Computed values

RPA@r²SCAN predicts that Hf2MnIr2NiAl2 (P-4m2) (remark: doubtful: it includes the strain energy of another functional's geometry) has a formation energy from the elements of -0.8 eV per atom.
DFT (PBEsol) predicts that SnIr2Cr (Fm-3m) has a density of states within about 0.2 eV of the Fermi energy of 0.712 states/eV per atom, an average electron speed at the Fermi level of 2.289 10⁵ m/s, a spin polarization ratio near the Fermi energy of 78.02 % and a highest spin moment of any atom of 2.974 μ_B.
DFT-LDA gives eta-AuSn4 (Ccce) (+2% uniaxial strain along [010]) a density of states within about 0.2 eV of the Fermi energy of 0.426 states/eV per atom.
DFT (PBEsol) gives Cd4MgSTe4 (I-4m2) (remark: doubtful) a static relative permittivity of 11.
MACE-MPA-0 (machine-learned potential) gives In5Ga2ScN8 (P3m1) a bulk modulus of 120 GPa.
optPBE-vdW predicts that Ni3Pt4Co (I4/mmm) (under 1.5 GPa) has a total magnetic moment per atom of 0.7 μ_B/atom.
r2SCAN meta-GGA predicts that ZnAg2BaSb (Imm2) has a D_calc of 7.152 g/cc, an average nearest-neighbor distance ⟨dNN⟩ of 2.843 Å, a cell length a of 4.690 Å, a unit cell dimension b of 4.739 Å, a c of 11.28 Å and an average Sb-site bond length (4 nearest neighbors) of 2.809 Å.
r2SCAN meta-GGA predicts that Zr3InN2 (P63/mmc) (at 8 GPa) has a (V − V0)/V0 of -4.192 %.
MS-PBEl predicts that Co4N (Pm-3m) (+2% uniaxial deformation along [001]) has a total magnetic moment per atom of 1.3 μ_B/atom.
r2SCAN meta-GGA gives Lu2Cu2SrPbS6 (Amm2) (+0.75% uniaxial strain along [100]) a theoretical band-gap energy of 1.8 eV.
DFT (PBEsol) predicts that Ag3ClI2 (Imm2) has an average volume per atom of 31 Å³ per atom.
G0W0+BSE gives TiZrHf2O8 (C2/m) (+1.5% biaxial strain in (001), no Poisson relaxation) a binding energy of the lowest zero-momentum exciton of 0.607 eV and a refractive index at λ = 589 nm from the Bethe–Salpeter equation of 2.181.
r²SCAN+rVV10 gives bcc Ta (shear strain of +1.12% between the [001] and [110] directions) a theoretical band-gap energy of 0.0 eV. Experimentally, unstrained Ta (Im-3m) has a band gap of 0 eV (a metal, no gap).
rVV10 gives C7H5FO2 (P2_1) a formation energy from the elements of -0.4 eV per atom.
PBEsol+D3 predicts that C18H12N4 (P-1) (under 2 GPa) has a directionally averaged hole effective mass (harmonic mean) of 0.546 m0.
DFT (PBEsol) gives PdNi5 (P4/mmm) (ferromagnetic) a density of states within about 0.2 eV of the Fermi energy of 1.664 states/eV per atom, a spin polarization ratio near the Fermi energy of -78.28 % and a highest spin moment of any atom of 0.698 μ_B.
PBEsol0 gives Hf3S5Se (Cm) (shear strain of +2.25% between the [010] and [100] directions) a theoretical band-gap energy of 2.2 eV. In experiments on unstrained Hf3S5Se (alloy, P-3m1), the band gap is 1.73 eV (300 K, optical absorption edge).
HSE06 hybrid DFT gives Re7V (P4/mmm) a density of states within about 0.2 eV of the Fermi energy of 0.573 states/eV per atom, a G_Hill of 175.8 GPa, a polycrystalline Young's modulus (Hill) of 456.9 GPa, a second-order elastic constant C11 of 625.8 GPa, a second-order elastic constant C12 of 225.7 GPa and a second-order elastic constant C13 of 295.9 GPa.
DFT (PBEsol) gives KLaHf2O6 (Amm2) (at 7.5 GPa) a cell length a of 8.133 Å, a unit cell dimension b of 5.668 Å, a c of 5.669 Å, a D_calc of 8.019 g/cc, an average nearest-neighbor distance ⟨dNN⟩ of 2.164 Å and a shortest K–neighbor distance in the first coordination shell of 2.825 Å.
HSE06 hybrid DFT gives Cd2OSe (I-42d) (under 4 GPa) a theoretical band-gap energy of 0.9 eV.
TASK predicts that Al3Ga5TeSe7 (P3m1) (under 1.5 GPa) has a theoretical band-gap energy of 1.1 eV.
r2SCAN meta-GGA predicts that HgGeS (Pmn2_1) has a directionally averaged hole effective mass (harmonic mean) of 0.621 m0.
DFT-LDA gives K2RbP (Pm-3m) a density of states within about 0.4 eV of the Fermi energy of 0.507 states/eV per atom.
DFT (PBEsol) predicts that Ni2Mo3Nb4 (P-3m1) (-1.5% uniaxial deformation along [1-100]) has an average volume per atom of 15 Å³ per atom.
rev-vdW-DF2 gives SnGeSe2 (Pm) (-1.5% uniaxial strain along [010]) a theoretical smallest valence-to-conduction band gap at the same k-point of 0.619 eV.
r2SCAN meta-GGA gives PbGe13Si2 (P3m1) a formation energy from the elements of 0.1 eV per atom.
HSEsol gives TaMnAl2 (P4/mmm) (remark: doubtful: it relaxed to a cell whose proportions differ from the given one's by over 8%) a bulk modulus of 118 GPa.
DFT-LDA gives LaCaSe2 (P4/mmm) (ε_biax = +1.5% in the (001) plane) an average volume per atom of 27 Å³ per atom.
DFT (PBEsol) predicts that FePt3Ni2 (P1) (Cm order) has an average volume per atom of 13 Å³ per atom.
r2SCAN meta-GGA predicts that SnGe3Pb6 (I-4m2) (ε_biax = -3% in the (001) plane) has a perpendicular strain ε⊥ along the (001) normal of 3.652 %.
DFT (PBEsol) predicts that USb2 (P4/nmm) (+1.5% uniaxial deformation along [100]) has an average volume per atom of 26 Å³ per atom. In the lab, unstrained USb2 (P4/nmm) shows a volume of 26.59 Å³/atom (diffraction).
MACE-MPA-0+D3(BJ) (machine-learned potential) gives TiZrBa2O6 (P4/mmm) an average volume per atom of 14 Å³ per atom.